Calculated properties

## N3NbTaV in No. 156, at p = 2 GPa
PBEsol results
V/N: 10 A^3/atom

## Hf2S3Se3Zr in No. 156, (0001) biaxial strain, ε = -0.75%
r2SCAN+D3(BJ) results
V/N: 23 A^3/atom

## Al5As2Sb3 in No. 119, (001) biaxial strain, ε = +0.5%
SevenNet-l3i5 (machine-learned potential) results
V/N: 28 A^3/atom

## C11b CuHf2, (001) biaxial strain, ε = -1.6%
SevenNet-l3i5 (machine-learned potential) results
V/N: 18 A^3/atom
lab value: unstrained CuHf2 (I4/mmm): volume 18.64 Å³/atom (diffraction)

## Mo4S3Se5 in No. 6, ε_[100] = -1%, uniaxial
GFN1-xTB (tight binding) results
remark: doubtful: it relaxed to a cell whose proportions differ from the given one's by over 8%
V/N: 19 A^3/atom

## Cu3SSe3Ta in No. 160
PBEsol results
V/N: 21 A^3/atom

## CsFeS2 in Immm
PBE results
remark: doubtful: it relaxed to a cell whose proportions differ from the given one's by over 8%
V/N: 30 A^3/atom
lab value: volume 28.79 Å³/atom (diffraction)

## tetragonal HfO3Sr, ε_[100] = +2.25%, uniaxial
PET-OMat-S (machine-learned potential) results
V/N: 14 A^3/atom

## SnPbGeSiO8 in P2
PBEsol results
V/N: 11 A^3/atom

## SrAl2ZrO6 in P4/mmm, at 6 GPa
PBEsol results
V/N: 10 A^3/atom

## Cs2BrCl in P4/mmm
optB88-vdW results
V/N: 37 A^3/atom

## Br2Na2OTl2 in No. 139
PBE+D3(BJ) results
V/N: 29 A^3/atom

## CsCl-type IRb in No. 221
PET-OMAD-S (machine-learned potential) results
V/N: 41 A^3/atom
lab value: IRb (Fm-3m): volume 49.47 Å³/atom (diffraction)

## NiRu2 in No. 225
r2SCAN results
V/N: 14 A^3/atom

## CuSbTe2 in No. 160, at p = 6 GPa
PET-MAD-S 1.6 (machine-learned potential) results
V/N: 24 A^3/atom

## HfN2Nb in No. 187, at p = 15 GPa
PBE results
V/N: 11 A^3/atom

## Au2CuPd3Sn2 in No. 25
r2SCAN results
V/N: 17 A^3/atom

## Pd
PBE results
V/N: 15 A^3/atom
lab value: volume 14.71 Å³/atom (diffraction)

## MoRe in No. 166, at p = 16 GPa
PET-OMat-S (machine-learned potential) results
V/N: 15 A^3/atom

## Ga3N2P in No. 156
PET-OMAD-S (machine-learned potential) results
V/N: 14 A^3/atom

## RuSiZr in No. 189, at p = 6 GPa
PBEsol results
V/N: 15 A^3/atom
lab value: RuSiZr (P-62m) at ambient pressure: volume 15.78 Å³/atom (diffraction)

## Al3AsPSb in No. 156, at p = 2 GPa
PET-MAD-S 1.6 (machine-learned potential) results
V/N: 23 A^3/atom

## CaFeMnP2 in No. 119, (001) biaxial strain, ε = -1%
PBE results
V/N: 15 A^3/atom

## SnNb2S6 in P-3m1
rev-vdW-DF2 results
V/N: 20 A^3/atom